Calculated properties

crystal, space group, method, V/N [Å³/atom], observed
CoFeP, "F-43m, No. 216", DFT-r2SCAN, 12.6, -
silver(II) oxide, "Pm-3m, No. 221", DFT-PBE, 13.7, AgO (C2/c): volume 13.31 Å³/atom (diffraction)
Cu2U2As3O, "P4/nmm, No. 129", r²SCAN+rVV10, 17.2, -
Al2Rh2Np, "I4/mmm, No. 139", DFT-PBE, 17.9, -
cesium bromate, "R3m, No. 160", DFT-r2SCAN, 20.2, -
TcMoO4Cl2, "P2_1/m, No. 11", r²SCAN+rVV10, 20.9, -
Cr2CCl2, "P-3m1, No. 164", r²SCAN+U, 15.6, -
Fe2ThSi2, "Fmmm, No. 69", DFT-r2SCAN, 16.3, -
Pa2CeO7, "R-3m, No. 166", r²SCAN+U, 13.5, -
PbCdSr, "C2/m, No. 12", DFT-r2SCAN, 30.9, -
CrNaCs2Cl6, "Fm-3m, No. 225", r²SCAN+U+rVV10, 26.6, -
AgTcCl6, C2, r²SCAN+rVV10, 22.4, -